formula	space group	system	observed	theory	remark	result
IrAg	P-6m2	-	-	GGA-PBE	-	formation energy 0.39 eV atom⁻¹
TaSnSe4	-	sheet	-	r²SCAN	-	density of states within about 0.2 eV of the Fermi energy 0.432 states/eV per atom
rhombohedral Co3Fe4	R3, no. 146	-	-	GGA-PBE	-	atomic volume 11.4 A^3/atom
trigonal Zn2CdO3	P3m1, no. 156	-	-	r²SCAN	-	formation energy -1.44 eV atom⁻¹
rhombohedral HfSSe	R3m, no. 160	+2% uniaxial strain along [1-100], other dimensions held	-	GGA-PBE	-	average nearest-neighbour interatomic distance 2.605 Å; minimum first-shell coordination distance d_min of Hf 2.553 Å; longest Hf bond length in the first coordination shell 2.714 Å
monoclinic AlGa2InP4	Cm, no. 8	-	-	PET-OMAD-S (machine-learned potential)	-	atomic volume 21.4 A^3/atom
hcp Zn	P6_3/mmc, no. 194	+2% uniaxial strain along [0001]	unstrained Zn (distorted hcp, P63/mmc): density = 7.14 g/cm³ (298 K); unstrained Zn (hcp, P63/mmc): a = 2.665, c = 4.947 Å (298 K)	GGA-PBE	-	unit-cell parameter a 2.630 Å; lattice parameter c 5.219 Å; ρ 6.944 g/cm³; average nearest-neighbour interatomic distance 2.630 Å; minimum first-shell coordination distance d_min of Zn 2.630 Å; longest Zn bond length in the first coordination shell 3.019 Å
monoclinic Sn2ZnCd3O8	Pm, no. 6	-	-	GGA-PBEsol	-	atomic volume 12.3 A^3/atom
tetragonal HgMgI4	P-4m2, no. 115	-1.5% biaxial strain in the (001) plane	-	optB88-vdW	-	strain energy 1.257 meV/atom; avg. in-plane stress (+ = tension) -0.329 GPa
GeBi2Te4	-	two-dimensional (2D) nanosheet, +3% biaxial strain in its plane	-	HSE	doubtful	electron affinity 4.70 eV
SnSiC2	P-4m2	+3% biaxial strain in the (110) plane, other dimensions held	-	HSE06@PBE	-	calculated energy gap 1.67 eV
tetragonal TaInBa2O6	P4/mmm, no. 123	-	-	GGA-PBEsol	-	G_H 86.13 GPa; E_VRH 217.2 GPa; C11 311.8 GPa; C12 93.46 GPa; C13 82.38 GPa
orthorhombic PtRu3	Immm, no. 71	-	-	GGA-PBEsol	-	formation energy 0.41 eV atom⁻¹
SnSiS2Se2	-	two-dimensional (2D) nanosheet	-	DFT-LDA	doubtful: the gap is so narrow that the bands may be crossed or inverted	calculated energy gap 0.02 eV
tetragonal AlLaO3	I4/mcm, no. 140	-	AlLaO3 (perovskite, R-3c): formation enthalpy = -1801.6 kJ/mol (298 K)	DFT-LDA	-	formation energy -3.73 eV atom⁻¹
PtCoOSe	R3m	-	-	vdW-DF-C09	doubtful	density of states within about 0.2 eV of the Fermi energy 0.552 states/eV per atom; average v_F 2.576 10⁵ m/s
Pb2SnTiO6	Pmm2	-	-	SevenNet-0 (machine-learned potential)	-	lowest optical-branch frequency at the BZ center (negative for an imaginary mode) 47.63 cm^-1
CsTlBr2	P-3m1	-	-	GGA-PBEsol	-	bulk modulus 16 GPa
rhombohedral Nb2LiNaO6	R3, no. 146	-	-	HSE06@PBE	-	calculated smallest valence-to-conduction band gap at the same k-point 5.110 eV
MgZn4O5	Cm	-1.2% biaxial strain in the (100) plane	Zn0.8Mg0.2O (alloy, Fm-3m): smallest direct gap = 4.73 eV (film, abstract says band gap)	GGA-PBE	-	calculated smallest valence-to-conduction band gap at the same k-point 1.058 eV
monoclinic AlIn3Cu4O8	P2/m, no. 10	-	-	DFT-LDA	-	electron effective mass 0.47 m_0
tetragonal Ta2S5	I4/mmm, no. 139	-	-	MACE-MPA-0 (machine-learned potential)	-	G_H 16.78 GPa; E_VRH 46.19 GPa; energy per atom referenced to the Pmm2 structure 84.19 meV/atom
tetragonal PbSiS4	P-4m2, no. 115	-	-	r2SCAN+rVV10	-	atomic volume 23.8 A^3/atom
monoclinic LuAlLa2O6	Pm, no. 6	+0.8% biaxial strain in the (001) plane	-	GGA-PBE	-	longest La bond length in the first coordination shell 2.555 Å; ε_⊥ (normal to the (001) plane) -1.722 %
ZrTe2	-	two-dimensional (2D) nanosheet	-	GGA-PBE	-	workfunction 4.81 eV
rhombohedral Al2AsSb	R3m, no. 160	+2% biaxial strain in the (11-20) plane	-	CHGNet 0.3.0 (machine-learned potential)	-	atomic volume 26.5 A^3/atom
TiCdCl6	-	two-dimensional (2D) nanosheet, +0.8% biaxial strain in its plane	-	GGA-PBEsol	-	average nearest-neighbour interatomic distance 2.379 Å; thickness d from the bottommost to the topmost atom 2.770 Å; minimum first-shell coordination distance d_min of Cd 2.608 Å; longest Cd bond length in the first coordination shell 2.608 Å
cubic HfCsF3	Pm-3m, no. 221	-	-	GGA-PBEsol	-	formation energy -2.39 eV atom⁻¹
Pd	-	-	bulk modulus = 180.8 GPa (fcc)	optB88-vdW	-	bulk modulus 175 GPa
cubic PbZrSr2O6	Fm-3m, no. 225	-	-	r²SCAN	-	ρ 6.439 g/cm³; average nearest-neighbour interatomic distance 2.248 Å; unit-cell parameter a 8.376 Å; ⟨d_NN⟩ (Pb site, 6-fold coordination) 2.126 Å
tetragonal SnTi2Ba3O9	P4/mmm, no. 123	at 4 GPa	-	optB88-vdW	-	electron effective mass 0.64 m_0
tetragonal SnSi9	I-4m2, no. 119	-	-	SevenNet-l3i5 (machine-learned potential)	-	bulk modulus 79 GPa